{"formula": "Dy2Er3S7", "sg": "C2/m", "xc": "r²SCAN", "atomic volume [Å3/atom]": 22}
{"formula": "wolframite-type MgWO4", "sg": "P2/c", "observed": "band gap = 4.95 eV (77 K, excitation threshold of thermally stimulated luminescence)", "xc": "PBEsol with ACBN0's U's", "bandgap calculated with ACBN0 [eV]": 4.54}
{"formula": "YHf3N4", "sg": "P63/mmc", "xc": "r²SCAN", "G-modulus [GPa]": 163, "tensile modulus [GPa]": 400}
{"formula": "Ca2Zr2O5Cl2", "sg": "I4/mmm", "xc": "r2SCAN+rVV10", "atomic volume [Å3/atom]": 17}
{"formula": "KPt3Ga2", "sg": "P6/mmm", "xc": "r²SCAN", "atomic volume [Å3/atom]": 18}
{"formula": "iridarsenite (iridium diarsenide)", "case": "(001) facet", "xc": "r²SCAN", "E_surf [J/m2]": 1.3}
{"formula": "Hf3N", "sg": "R-3c", "case": "dilute limit of Na doping", "xc": "r²SCAN", "ΔH_sol(Na) [eV]": 2.92, "enthalpy of solution of Na at saturation [eV]": 2.92, "Na solute misfit volume ΔV [Å^3]": 1.4}
{"formula": "Ba16Sn7CS32", "sg": "P1", "xc": "r2SCAN+rVV10", "atomic volume [Å3/atom]": 28}